First-principles data

1. CdSiH6 in R-3, Ga substituting for Si, 1 in 4: DFT-PBE unit-cell parameter a 5.098 Å, c-axis length 12.50 Å, ⟨d⟩ from the doped site to its 6 NNs 1.738 Å, ΔV_atom/V_atom 1.402 %
2. ZnCd3Se4O12 in P-1, no. 2: DFT-PBEsol computed electronic band gap 3.24 eV
3. InSb-I, (110) face, 9.2 Å slab: DFT-PBEsol E_surf 0.43 J m⁻²
4. CoRhAg2Cu4 in P4/nmm, no. 129: DFT-r2SCAN density of electronic states g(E) within roughly 0.4 eV on either side of the Fermi level 0.456 states/eV per atom, spin polarization near EF -13.83 %, maximum site-projected spin moment 1.878 μ_B
5. TiPtSi2 in Pmn21, no. 31, (010) face, 5.5 Å slab: DFT-r2SCAN density of electronic states g(E) within roughly 0.2 eV on either side of the Fermi level 0.601 states/eV per atom
6. calcite-type InBO3 in R-3c, neutral B vacancy, 40-atom cell: PBE0 computed electronic gap between occupied and empty levels 2.457 eV, net magnetic moment of the simulation cell (spin only) 3 μ_B, maximum site-projected spin moment 0.910 μ_B
7. ZrGeO4 in I41/a, no. 88, (001) face, 7.9 Å slab: DFT-r2SCAN E_surf 1.14 J m⁻²
8. Sn2BiNbO6 in R3, no. 146, 2D slab, layer number N = 1: rev-vdW-DF2 ionization potential 5.70 eV
9. HfMoCN in P3m1, no. 156: DFT-r2SCAN density of electronic states g(E) within roughly 0.2 eV on either side of the Fermi level 0.362 states/eV per atom, mean Fermi velocity ⟨vF⟩ 3.556 10⁵ m/s
10. wolframite NiWO4: DFT-PBEsol shortest interatomic distance 1.823 Å
11. MgNiCr2O8 in C2/m, no. 12: DFT-PBEsol (remark: doubtful) reciprocal of the direction-averaged inverse hole effective mass 1.803 m_e
12. YScCl2 in P2/m, no. 10: PBE+D3(BJ) atomic volume 24.7 Å3/atom
13. YScInAlO6 in R3: MACE-MPA-0 (machine-learned potential) atomic volume 12.1 Å3/atom
14. HfZr4TiN6 in Cm, C substituting for N (site 3 of 6), 1 in 18: DFT-PBE density of electronic states g(E) within roughly 0.4 eV on either side of the Fermi level 0.297 states/eV per atom
15. Mg4SnGeSi2N8 in P1: DFT-PBEsol average distance from Sn to its 4 nearest neighbors 2.040 Å
16. WZ AlAs, (11-20) face, 12.1 Å slab: DFT-PBEsol E_surf 0.74 J m⁻²
17. Ga2Al2SiO8 in C2/m, no. 12, neutral point defect V_O (next to 2 Al and 1 Si), 26-atom simulation cell: DFT-PBE computed largest energy gap near the Fermi level 1.702 eV, computed electronic gap between occupied and empty levels 1.702 eV
18. 2H β-GaSe, 2D slab, 4-layer slab: DFT-HSE06 computed direct gap Eg,dir 1.990 eV [measured: bulk GaSe (P63/mmc): smallest direct gap 1.97 eV (powder, diffuse reflectance)]
19. Si8Ge3C in Pm, no. 6: DFT-PBEsol theoretical density 3.518 g/cm^3, mean nearest-neighbour (NN) spacing 2.231 Å, unit-cell parameter a 7.706 Å, lattice constant b 3.420 Å, c-axis length 8.439 Å, conventional-cell β 105.2 deg
20. W2GeSi3 in Amm2, (010) surface, 9.2 Å film: DFT-PBEsol (remark: doubtful: it includes the strain energy of another functional's geometry) E_surf 2.34 J m⁻²
21. thiospinel FeIn2S4: DFT-PBE unit-cell parameter a 10.66 Å, theoretical density 4.531 g/cm^3, mean nearest-neighbour (NN) spacing 2.427 Å, average distance from In to its 6 nearest neighbors 2.649 Å [measured: a = 10.61 Å (spinel, 298 K), density 4.59 g/cm³ (indite)]
22. Na3HF2 in C2/m, (100) surface, 15.1 Å film: DFT-PBE ionization potential 4.49 eV
23. ZrMoIr2Si2 in Pmn21, no. 31: DFT-r2SCAN atomic volume 15.0 Å3/atom
24. YSc2In2N5 in C2/m, no. 12: DFT-r2SCAN computed electronic band gap 1.83 eV